DFT results

| Compound | Space group | Method | Remark | Net magnetic moment [μB per atom] | experiment |
|---|---|---|---|---|---|
| tetragonal Sr4Cu2Ti2O11 | I4/mmm, #139 | r2SCAN meta-GGA | - | 0.00 | - |
| cubic GeO2 | I-43m, #217 | DFT (PBE) | - | 0.00 | - |
| LiCoS2 | I-42d | r2SCAN meta-GGA | - | 0.03 | - |
| orthorhombic CsH | Cmme, #67 | r2SCAN meta-GGA | - | 0.00 | - |
| hexagonal KFeO2 | P6322, #182 | r2SCAN+U | - | 0.00 | - |
| monoclinic MnSbF8 | C2, #5 | r2SCAN+U | - | 0.00 | - |
| triclinic Re3Te4Br | P-1, #2 | r2SCAN+rVV10 | - | 0.00 | - |
| cubic double perovskite La2CoMnO6 | Fm-3m, #225 | DFT (PBE) | - | 0.60 | La2CoMnO6 (P21/c): saturation moment per atom = 0.568 μB (powder, 5 K, vibrating-sample magnetometry at 5 T) |
| hexagonal ZrRuP | - | r2SCAN meta-GGA | - | 0.00 | - |
| orthorhombic AgCrF5 | Pmmm, #47 | r2SCAN+U | - | 0.00 | - |
| monoclinic CsI4 | P21/c, #14 | r2SCAN+rVV10 | - | 0.00 | - |
| trigonal Ba4Ni3C18 | P-3m1, #164 | r2SCAN+rVV10 | the magnetic order is undecided | 0.03 | - |
| rhombohedral Cs2Sm4O7 | R32, #155 | r2SCAN meta-GGA | 4f moments left out | 0.00 | - |
| MgFeMo2O8 | C2/m | r2SCAN+U | - | 0.00 | - |
| hexagonal Rh2Pt5B | P-6m2, #187 | r2SCAN meta-GGA | - | 0.06 | - |
| RhPtAg2Cd4 | P4mm | r2SCAN+rVV10 | - | 0.00 | - |